[HSE] tetragonal Mg4RhCu in P4/mmm: volume = 17 Å³ per atom
[r²SCAN+D4] Sr2Cd4AlInSi2 in C2, at 1.5 GPa: volume = 23 Å³ per atom
[MS2] tetragonal MgZrGa2 in P4/mmm: volume = 18 Å³ per atom
[SevenNet-0 (machine-learned potential)] CaPtH4 in Immm (remark: doubtful: it relaxed to a cell whose proportions differ from the given one's by over 8%): volume = 11 Å³ per atom
[r²SCAN] orthorhombic GdPd2In in Immm: volume = 20 Å³ per atom [measured: GdPd2In (Fm-3m): volume = 19.27 Å³/atom (diffraction)]
[r²SCAN] monoclinic HfZrAu4Cu2Zn4 in C2/m: volume = 16 Å³ per atom
[r²SCAN+SOC] Y3ScIr4 in P4/mmm: volume = 19 Å³ per atom
[MS0] tetragonal BaPdGe3 in I4mm, uniaxial strain ε = -2% along [110]: volume = 21 Å³ per atom
[r²SCAN] tetragonal FeIr3 in P4/mmm: volume = 14 Å³ per atom
[r²SCAN+rVV10] hexagonal CaNi3Al2 in P6/mmm: volume = 15 Å³ per atom
[DFT-LDA] ZrHf2Mo in P4/mmm: volume = 19 Å³ per atom
[PET-MAD-S 1.6 (machine-learned potential)] rhombohedral CaS (calcium monosulfide) in R3m: volume = 23 Å³ per atom [measured: CaS (Fm-3m): volume = 23.03 Å³/atom (diffraction)]
[DFT-LDA] trigonal AlSiP in P3m1, uniaxial strain ε = -1.5% along [0001]: volume = 20 Å³ per atom
[vdW-DF2] AlN in F-43m, at 4 GPa: volume = 11 Å³ per atom [measured: AlN (P63mc) at ambient pressure: volume = 10.43 Å³/atom (diffraction)]
[PET-OMAD-S (machine-learned potential)] orthorhombic In2GaPAs2 in Imm2: volume = 25 Å³ per atom
[MACE-MPA-0 (machine-learned potential)] rhombohedral ordered Ta0.2Nb0.8 in R-3m (remark: doubtful: it relaxed to a cell whose proportions differ from the given one's by over 8%): volume = 18 Å³ per atom